Simulation summary

| crystal | space group | functional | V/N [Å³ per atom] | lab value |
|---|---|---|---|---|
| orthorhombic germanium selenide | - | DFT (LDA) | 21.5 | volume 22.91 Å³/atom (diffraction) |
| rhombohedral graphite (carbon) | R-3m | DFT (LDA) | 8.6 | volume 8.74 Å³/atom (diffraction) |
| AlGa3As2P2 | Cmm2 | DFT-PBEsol | 21.4 | - |
| Li2ReCl6 | R-3 | MACE-MPA-0+D3(BJ) (machine-learned potential) | 22.1 | - |
| rhombohedral Sn2SO3 | R-3m | r2SCAN+D3(BJ) | 16.3 | - |
| fcc aluminum | - | MEAM (force field) | 16.5 | volume 16.60 Å³/atom (diffraction) |
| CuPt-ordered GaP0.5As0.5 | - | DFT (r2SCAN) | 21.5 | - |
| orthorhombic ordered Mg0.25Cd0.5Hg0.25Te | Amm2 | DFT-PBE | 35.9 | - |
| tetragonal ordered W0.5Mo0.5Si2 | I41/amd | DFT-PBEsol | 13.4 | - |
| α-tin | Fd-3m | MACE-MPA-0 (machine-learned potential) | 35.8 | volume 34.19 Å³/atom (diffraction) |
| trigonal Ge3C | P3m1 | DFT (LDA) | 16.6 | - |
| zinc-blende InSb | F-43m | DFT-PBE | 36.9 | volume 34.12 Å³/atom (diffraction) |